First-principles data

| Compound | Space group | System | Theory | Remark | Result | expt. |
|---|---|---|---|---|---|---|
| monoclinic Ta₁₉Pt₃Zn₈ | Cm, #8 | (130) surface plane | DFT-r2SCAN | - | γ_surf 2.4 J/m^2 | - |
| monoclinic Ga₁₅TcON₁₅ | Cm, #8 | - | DFT-r2SCAN | - | highest magnetic moment on any atom 2.73 Bohr magnetons; μ_0M_s 0.00 T; energy of the lowest non-ferromagnetic order relative to the ferromagnetic state -4 meV per magnetic atom | - |
| tetragonal Mg₅Te₄S | I4̄m2, #119 | - | r2SCAN+rVV10 | - | theoretical density 3.57 g/cm^3; energy relative to competing phases 38 meV/atom; E_coh 3.34 eV/atom | - |
| triclinic La₁₆Ni₇CrO₂₄F₁₆ | P1̄, #2 | - | r2SCAN+U | - | cell volume per atom 14 Å³/atom | - |
| NaCa3SiS3 | P-42m | - | DFT-HSE06 | - | calculated electronic band gap 0.5 eV | - |
| tetragonal KSr₂Mg₂S₂F₅ | I4/mmm, #139 | - | r2SCAN+rVV10 | - | E_form -3.3 eV/atom | - |
| CaInGaO4 | P4122 | - | a hybrid's calculation of manganese's light (HSE06 ΔSCF on r2SCAN+U's structure, scaled to measurement) | - | emission energy E_em of Mn²⁺ 1.56 eV | - |
| cubic Zn₄Ge₅P₆Te | F4̄3m, #216 | - | DFT-r2SCAN | - | cell volume per atom 21 Å³/atom | - |
| tetragonal SrLa₂Al₃O₉ | P4/mmm, #123 | - | DFT-r2SCAN | the magnetic order is undecided | highest magnetic moment on any atom 0.19 Bohr magnetons; μ_0M_s 0.07 T; modulus of the electron spin polarization P(E_F) 73 %; energy of the lowest non-ferromagnetic order relative to the ferromagnetic state 0.0 meV per magnetic atom | - |
| orthorhombic Mg₃TeSe₂ | Cmcm, #63 | carriers: holes | HSE06 with spin-orbit coupling where it matters, averaged at 300 K, over all directions | - | ⟨m_h*⟩ (HSE06) 0.99 m₀ | - |
| monoclinic Tb₂PtSn | P2₁/m, #11 | - | DFT-r2SCAN | - | G 37 GPa; elastic modulus (E) 96 GPa | - |
| monoclinic LiAs₃O₈ | P2₁/c, #14 | - | r2SCAN+rVV10 | - | theoretical density 5.56 g/cm^3; energy relative to competing phases 48 meV/atom; E_coh 4.23 eV/atom | - |
| tetragonal Zn₂Mn₂GaRhO₈ | P4₃2₁2, #96 | - | DFT-r2SCAN | - | cell volume per atom 11 Å³/atom | - |
| tetragonal Nb₅Se₄ | I4/m, #87 | - | DFT-r2SCAN | - | theoretical density 7.60 g/cm^3; energy relative to competing phases 12 meV/atom; E_coh 5.50 eV/atom; DOS(E_F) 0.53 per eV per atom | - |
| rock-salt InSe | Fm-3m | - | r2SCAN+rVV10 | - | total magnetic moment per atom 0.0 μ_B/atom | - |
| cubic Li₂MgTi₃O₈ | P4₃32, #212 | - | DFT-HSE06 | - | calculated electronic band gap 4.6 eV | - |
| hexagonal Cs₂S | P6₃/mmc, #194 | (112̄0) surface plane, atoms: as cut | HSE06, as a correction to r2SCAN+rVV10 | - | ionisation potential at the HSE06 level 4.29 eV; HSE06 electron affinity 1.28 eV | - |
| Ba2Ir9Al9 | P4/nmm | - | r2SCAN+rVV10 | - | G 59 GPa; elastic modulus (E) 141 GPa | - |
| scheelite-type SrWO₄ | - | - | HSEsol | - | calculated E_g (direct) 6.15 eV; theoretical density 6.52 g/cm^3; energy relative to competing phases -100 meV/atom | density 6.372 g/cm³ (tetragonal, X-ray) |
| cubic CdGe₅₂Te | F4̄3m, #216 | - | r2SCANh | - | E_form 0.1 eV/atom | - |
| monoclinic Ba₄ErRu₃O₁₂ | C2/m, #12 | - | DFT-r2SCAN | - | theoretical density 6.98 g/cm^3; energy relative to competing phases 2 meV/atom | - |
| L12 Fe₃Ge | - | - | DFT-r2SCAN | - | E_form -0.1 eV/atom | - |
| monoclinic Co₄Pt₄Cu | C2/m, #12 | - | DFT-r2SCAN | - | highest magnetic moment on any atom 2.14 Bohr magnetons; μ_0M_s 0.90 T; modulus of the electron spin polarization P(E_F) 55 %; energy of the lowest non-ferromagnetic order relative to the ferromagnetic state 22 meV per magnetic atom | - |
| orthorhombic Cd₂Zn₃Se₃S₂ | Cmc2₁, #36 | - | DFT-HSE06 | - | calculated electronic band gap 2.3 eV | - |
| orthorhombic NiGe | Pnma, #62 | isolated Se impurity | DFT-r2SCAN | - | solution energy of Se on the Ge site 0.30 eV; E_sol(Se_Ge) at the solubility limit 0.75 eV; change in supercell volume on replacing one germanium atom with selenium 3.5 Å³; solute–vacancy binding energy of Se substituting for Ge 0.49 eV | - |
| trigonal ThCu₂P₂ | P3̄m1, #164 | - | r2SCAN+rVV10 | - | E_form -0.9 eV/atom | - |
| rhombohedral GaS | R3m, #160 | - | DFT-r2SCAN | - | cell volume per atom 23 Å³/atom | GaS (P63/mmc): volume 21.57 Å³/atom (diffraction) |
| CaPb2MgTe2O12 | P-3 | - | r2SCAN+rVV10 | - | G 55 GPa; elastic modulus (E) 141 GPa | - |
| monoclinic Rb₄ZnTe₅ | C2/c, #15 | - | r2SCAN+rVV10 | - | total magnetic moment per atom 0.0 μ_B/atom | - |
| rhombohedral LiB₂₆N₂₆ | R3̄, #148 | - | DFT-HSE06 | - | calculated electronic band gap 0.0 eV | - |
| Zr3InC2Sb | R3m | - | DFT-r2SCAN | - | E_form -0.8 eV/atom | - |
| monoclinic Sr₂Al₄PoTe₇ | C2, #5 | - | r2SCAN+rVV10 | - | theoretical density 4.91 g/cm^3; energy relative to competing phases 15 meV/atom; E_coh 3.71 eV/atom | - |